DFT results

formula; symmetry; system; method; mean atomic volume [Å³ per atom]; lab value
NiRuGe2; P2_1, #4; (010) biaxial strain, ε = +1%; PET-MAD-S 1.6 (machine-learned potential); 13.5; -
CdO; F-43m, #216; -; GGA-PBEsol; 16.1; CdO (Fm-3m): volume = 12.94 Å³/atom (diffraction)
Sc3Ga5BAl3N12; P31m, #157; (10-10) biaxial strain, ε = -2%; GGA-PBEsol; 11.0; -
wurtzite MgTe; -; (11-20) biaxial strain, ε = +1.6%; LDA; 33.6; unstrained MgTe (P63mc): volume = 32.42 Å³/atom (diffraction)
Ge2Sn; P3m1, #156; -; revPBE; 28.6; -
rock-salt PbTe; -; uniaxial strain ε = +1.5% along [001]; PET-MAD-S 1.6 (machine-learned potential); 35.6; unstrained PbTe (Fm-3m): volume = 33.90 Å³/atom (diffraction)
Tl4AsF; R-3m, #166; uniaxial strain ε = +3% along [11-20]; GGA-PBEsol; 25.5; -
GeHfO3; Amm2, #38; -; r²SCAN; 13.7; -
Mo6C5; C2/m, #12; -; LDA; 10.9; -
AlGaInN3; P3m1, #156; -; PET-OMat-S (machine-learned potential); 12.8; -
LaYSc2O6; R32; -; GGA-PBE; 13.1; -
ordered Hf0.25Zr0.5Ti0.25O2; Amm2, #38; -; r²SCAN; 10.9; -
B2 NiAl; Pm-3m; -2% biaxial strain in the (110) plane; GGA-PBE; 11.8; unstrained NiAl (Pm-3m): volume = 11.96 Å³/atom (diffraction)
4H-ZnS; P6_3mc, #186; -; vdW-DF-cx; 19.3; volume = 19.81 Å³/atom (4-layer polytype, diffraction)
ZnNS3; C2/m, #12; -; LDA; 16.1; -
ordered Si0.5Sn0.5; P6_3/mmc, #194; -; GFN1-xTB (tight binding); 19.0; -
Hf5Sr; P2/m, #10; uniaxial strain ε = +0.75% along [010]; PET-OMAD-S (machine-learned potential); 24.0; -
Al9NbTaTi; Fmm2, #42; -; r²SCAN; 15.7; -
L12 Al3Zr; Pm-3m, #221; -; r²SCAN; 17.0; Al3Zr (I4/mmm): volume = 17.26 Å³/atom (diffraction)
IrCu3; Fm-3m; -; GGA-PBE; 12.7; -
Co7Ti4Ge6; Im-3m, #229; pressure: 4 GPa; MACE-MPA-0 (machine-learned potential); 12.9; -
GeWO5; Pmma; -; LDA; 10.7; -
tetragonal AuCsCl3 perovskite; I4/mmm, #139; -; r²SCAN; 30.4; volume = 30.49 Å³/atom (diffraction)
ordered ZnS0.5Se0.5; Pmn2_1, #31; (010) biaxial strain, ε = +0.8%; r²SCAN; 21.3; -
Ti5SiN8; F-43m, #216; -; PET-MAD-S 1.6 (machine-learned potential); 10.4; -
SnC; P6_3mc, #186; -; PET-OMat-S (machine-learned potential); 16.4; -
Hf4ZrTa5Si6; P3; +2.4% biaxial strain in the (0001) plane; GGA-PBEsol; 17.6; -
ordered Ge0.25Si0.75; Pmn2_1, #31; -; Tersoff (force field); 20.6; -
L11 AgPt; -; -; EAM (force field); 15.3; -
SnHfPb2O6; Pmm2, #25; -; PET-OMat-S (machine-learned potential); 14.4; -
InNaS2; R-3m, #166; (0001) biaxial strain, ε = +1%; GGA-PBEsol; 21.0; unstrained InNaS2 (R-3m): volume = 20.76 Å³/atom (diffraction)
CuInS2; P3m1, #156; -; GGA-PBEsol; 18.9; CuInS2 (I-42d): volume = 21.20 Å³/atom (diffraction)